Computed values

* hafnium silicate (F-43m, #216): GGA-PBE V/N 23 Å³/atom [expt.: HfSiO4 (I41/amd): volume 10.73 Å³/atom (diffraction)]
* PdAu4 (C2/m): PET-OMat-S (machine-learned potential) compression modulus 142 GPa
* NbCr$_{5}$C$_{6}$ (Pmmm, #47): rSCAN N(E) within ~0.4 eV of E$_{F}$ 0.410 states/eV per atom, spin polarisation in the vicinity of the Fermi level 65.23 %, maximum site-projected spin moment 2.034 μ_B
* V2CoNiSi8 (C2/m): MS2 calculated E$_{g}$ 0.0 eV
* orthorhombic tridymite (silica) (C222$_{1}$, #20), (110)-oriented surface, slab thickness = 4.4 Å: PBE+D3(BJ) CBM depth below vacuum 2.9 eV [expt.: SiO2 (amorphous): electron affinity 0.9 eV (298 K)]
* RuPtGeSi (P21): GGA-PBE Voigt–Reuss–Hill shear modulus 54.26 GPa, Young's modulus (Voigt–Reuss–Hill average) 148.6 GPa, Poisson's ratio (Voigt–Reuss–Hill average) 0.369, longitudinal sound speed in the polycrystalline material 4.784 km/s, S-wave velocity of the polycrystalline material 2.178 km/s, Debye temperature from elastic constants 300.4 K
* wurtzite indium nitride(10-10) slab (P6$_{3}$mc, #186), slab thickness = 9.2 Å: r²SCAN ionization energy 5.2 eV
* zirconium dioxide(100) slab (C2/m, #12), slab thickness = 6.3 Å: LDA ionization energy 7.7 eV
* PbF2, (001) film, about 8 Å thick: GGA-PBEsol CBM depth below vacuum 2.1 eV
* spinel CdAl2S4 (Fd-3m), Mg substituting for Al, 25% Mg: vdW-DF-cx calculated width of the largest electronic gap close to E$_{F}$ 2.066 eV, calculated HOMO-LUMO gap 0.000 eV [expt.: undoped CdAl2S4 (tetragonal, I-4): band gap 4.2 eV (approximate)]
* BeBrCl (Ima2): HSE06@PBE calculated E$_{g}$ 7.0 eV
* PbMg (R-3m, #166): GGA-PBE a-axis length 3.563 Å, lattice constant c 14.70 Å, D$_{calc}$ 7.136 g/cm3, mean nearest-neighbour distance 3.199 Å, closest atom–atom distance 3.199 Å
* FeNiSb (R3m, #160), substitutional silver impurity at the nickel site, substituted fraction x = 1/8: r²SCAN (remark: doubtful) total spin moment per cell 0.112 μ_B, maximum site-projected spin moment 3.293 μ_B
* Ni$_{2}$PtFe$_{3}$(100) slab (Cmmm, #65), slab thickness = 5.5 Å: SevenNet-0 (machine-learned potential) surface energy γ 1.9 J/m^2
* Mg$_{2}$SSe (P-4m2, #115), neutral sulfur antisite on the selenium site, 32-atom simulation cell, with respect to the elemental phases: LDA (remark: doubtful: it includes the strain energy of another functional's geometry) formation energy -0.5 eV
* ReNbSi$_{4}$(100) slab (C2/m, #12), slab thickness = 7.9 Å: GGA-PBEsol (remark: doubtful: it includes the strain energy of another functional's geometry) surface energy γ 2.3 J/m^2
* zinc-blende boron phosphide (F-43m, #216): PBE0 calculated width of the largest electronic gap close to E$_{F}$ 2.682 eV, calculated HOMO-LUMO gap 2.682 eV [expt.: band gap 2.0 eV (300 K)]
* Ge$_{3}$Si$_{3}$N$_{8}$ (P-6, #174), substitutional bismuth impurity at the germanium site, substituted fraction x = 1/6: revPBE (remark: doubtful) total spin moment per cell 0.333 μ_B, maximum site-projected spin moment 0.077 μ_B
* InCa(100) slab (I4/mmm, #139), slab thickness = 10.9 Å: GGA-PBEsol work function 4.0 eV
* TaNbC2 (P-6m2), (11-20) surface, 4.5 Å film: PW91 work function 3.9 eV
* omega-hafnium(0001) slab, slab thickness = 7.1 Å: GGA-PBE work function 3.2 eV [expt.: Hf (P63/mmc): work function 3.53 eV (thermal work function, thermionic)]
* CsCl-type CoBe, substitutional arsenic impurity at the beryllium site, substituted fraction x = 1/16: SevenNet-0 (machine-learned potential) ΔE$_{sub}$ -0.4 eV
* WTaN$_{2}$(11-20) slab (P3m1, #156), slab thickness = 6.1 Å: GGA-PBE N(E) within ~0.2 eV of E$_{F}$ 0.379 states/eV per atom
* NbTi$_{3}$C$_{4}$ (Pm-3m, #221): r²SCAN (remark: doubtful) E$_{mix}$ (ref. TiC and NbC, both Fm-3m) -33.49 meV atom⁻¹
* ZnMgTe$_{2}$ (R3m, #160): GGA-PBE (remark: doubtful: it includes the strain energy of another functional's geometry) formation enthalpy -0.6 eV atom⁻¹
* SnHfS$_{2}$Se$_{2}$ (Pm, #6), sheet, 1-layer: LDA work function 6.0 eV
* Zr$_{3}$Hf$_{2}$C$_{2}$N$_{3}$(010) slab (Immm, #71), slab thickness = 9.1 Å: GGA-PBE calculated E$_{g}$ 0.0 eV
* TlAgTe(010) slab (Pnma, #62), slab thickness = 4.9 Å: GGA-PBEsol (remark: doubtful: it includes the strain energy of another functional's geometry) surface energy γ 0.3 J/m^2
* Mg3CdZn2O6 (P3m1): GGA-PBE a-axis length 3.343 Å, lattice constant c 16.11 Å
* K$_{4}$Br$_{3}$Cl (Pm-3m, #221): PET-MAD-S 1.6 (machine-learned potential) E$_{mix}$ (ref. KCl and KBr, both Fm-3m) 8.304 meV atom⁻¹
* PtSmSi$_{3}$(100) slab (I4mm, #107), slab thickness = 4.3 Å: GGA-PBE work function 4.3 eV
* ZnMgO$_{2}$ (P4/mmm, #123): PET-OMat-S (machine-learned potential) Debye temperature from elastic constants 635.0 K